Task: estimate the r2SCAN result for CaIrO3-type magnesium metagermanate ((010) plane strained biaxially by -1%).
Answer: calculated VBM–CBM gap 3.86 eV
Experimentally, unstrained MgGeO3 (Pbca) has an optical gap of 5.68 eV (polycrystal, 295 K, diffuse reflectance).

Q: What does DD-RSH-CAM give for trigonal BaMg₂N₂ (P3̄m1)?
A: The calculated VBM–CBM gap is 2.12 eV.

Task: estimate the HSE06 result for Be2Hg4TeSe5 (Cm).
Answer: calculated VBM–CBM gap 1.01 eV

Task: estimate the HSE06 result for SrScRu2Ge2 (P4mm).
Answer: calculated VBM–CBM gap 0.00 eV

Q: What does HSE06 give for tetragonal Ga₂Al₃N₅ (I4/mmm)?
A: The calculated VBM–CBM gap is 3.39 eV.
Experimentally, Al0.6Ga0.4N (alloy, wurtzite, P63mc) has a band gap of 4.72 eV (film, 295 K, optical transmission).

Q: What does PBEsol+D3(BJ)+SOC give for NiAs-type baria (uniaxial strain ∥ [11̄00]: -1.2%)?
A: The calculated VBM–CBM gap is 2.35 eV.
As measured, unstrained BaO (Fm-3m) has a band gap of 4.2 eV (single crystal).

Task: estimate the HSE06 result for trigonal Mg₆Au₂Pd (P3̄m1).
Answer: calculated VBM–CBM gap 0.00 eV

Task: estimate the mBEEF result for orthorhombic LaYMo₂N₆ (Amm2) (-2.25% biaxial strain in (010), no Poisson relaxation).
Answer: calculated VBM–CBM gap 1.02 eV

Q: What does HSE06 give for monoclinic AsNO (Cc) (with the lattice vectors of PNO)?
A: The calculated VBM–CBM gap is 4.39 eV.

Q: What does HSE06 give for hexagonal EuAgBi (P6₃mc)?
A: The calculated VBM–CBM gap is 0.00 eV.

Task: estimate the LDA result for orthorhombic InAl₃N₄ (Pmm2).
Answer: calculated VBM–CBM gap 2.19 eV

Q: What does mBEEF give for cubic K₂NaAs (F4̄3m)?
A: The calculated VBM–CBM gap is 1.40 eV.

Q: What does HSE12 give for cubic NaSrIrH₆ (F4̄3m)?
A: The calculated VBM–CBM gap is 5.18 eV.

Task: estimate the PBEsol result for triclinic Au₅Sn (P1̄).
Answer: calculated VBM–CBM gap 0.00 eV
In experiments on Au5Sn (R32), the band gap is 0 eV (a metal, no gap).

Q: What does LAK give for gamma-magnesium silver antimonide?
A: The calculated VBM–CBM gap is 0.00 eV.
In experiments on MgAgSb (I-4c2), the band gap is 0.16 eV (estimate from experiment).

Q: What does HSE06 give for tetragonal LiPdH (P4/mmm)?
A: The calculated VBM–CBM gap is 0.00 eV.